Calculated properties

* InBiNb₂O₈ (space group I-4): GGA-PBEsol calculated smallest direct gap 2.519 eV
* Mg₂CdS₂Te (space group Cmc2₁), (001) in-plane biaxial strain of +4.5%, no out-of-plane cell relaxation: r2SCANh calculated smallest direct gap 2.912 eV
* Ag6SbPSe6 (space group R3): PBEsol+D3(BJ) calculated smallest direct gap 1.170 eV
* tetragonal CsAuBr3 perovskite (space group I4/mmm), -2.4% biaxial strain in the (001) plane, other dimensions held: r²SCAN calculated smallest direct gap 0.441 eV [experiment: unstrained CsAuBr3 (I4/mmm): band gap = 1.6 eV (optical measurement)]
* LiO₂Br (space group Cmcm), lattice fixed to that of LiO₂Cl: HSE06+D3(BJ) calculated smallest direct gap 4.136 eV
* C₄₈H₂₆N₂₀ (space group P-1), at a pressure of 4.5 GPa: LDA (remark: doubtful: the gap is so narrow that the bands may be crossed or inverted) calculated smallest direct gap 0.177 eV
* SrLa₂SnO₆ (space group R3): HSE calculated smallest direct gap 5.457 eV
* MgAu₂SiS₄ (space group I-42m): DD-r2SCANH calculated smallest direct gap 1.648 eV
* SrTaNO₂ (space group Ima2): GGA-PBEsol calculated smallest direct gap 1.014 eV [experiment: SrTaNO2 (tetragonal perovskite, I4/mcm): band gap = 2.1 eV (powder, diffuse reflectance)]
* hexagonal La2O3 (space group P-3m1), +3.6% shear strain between [11-20] and [1-100]: GGA-PBEsol calculated smallest direct gap 3.882 eV [experiment: La2O3 (C-form, Ia-3): optical gap = 5.6 eV (film, onset of strong absorption, UV absorption edge)]
* InGa3Al3As7 (space group R3m): HSE calculated smallest direct gap 1.234 eV
* Rb2TeO2F4 (space group I4/m), -2.25% uniaxial strain along [100], other dimensions held: GW (G0W0@r2SCAN) calculated smallest direct gap 7.484 eV, median energy of the optical transitions 17.62 eV